Computed values

MACE-MPA-0 (machine-learned potential) predicts that Si1 Sn1 (P63/mmc) has a V/N of 23.1 A^3/atom.

MACE-MPA-0 (machine-learned potential) predicts that LaYAl2O6 (I-42m) (-4.5% uniaxial strain along [001]) has an E_strain of 20.72 meV per atom and a uniaxial stress (tension positive) of -14.19 GPa.

SevenNet-0 (machine-learned potential) gives As4 In5 P1 (I-4) (under biaxial strain of -2% in the (001) plane) (remark: without LO-TO splitting) a maximum zone-center phonon frequency (no LO-TO splitting) of 290 cm⁻¹.

PBE gives a 2D form of zirconium(IV) selenide a computed Eg^dir of 1.122 eV.

WC predicts that C1 Hf5 N4 (R-3m) (under biaxial strain of +3% in the (0001) plane) has a computed band gap of 0.00 eV.

PET-OMat-S (machine-learned potential) gives Co1 Cu1 Ge1 Si1 (Pmc21) a V/N of 13.4 A^3/atom.

LDA gives zirconium oxide (Fm-3m) a calculated density of 6.520 g cm⁻³, a mean NN distance of 2.168 Å, an a of 5.007 Å and a mean distance between the zirconium site and the 8 closest atoms of 2.168 Å. In the lab, it shows a density of 5.9 g/cm³ (cubic, stabilised with CaO) and a = 5.065 Å (cubic).

PBEsol gives LiNbO3-type magnesium metasilicate (-0.8% strain applied along the [1-100] axis) a V/N of 8.4 A^3/atom. Measurements on unstrained MgSiO3 (Pbca) find a volume of 10.39 Å³/atom (diffraction).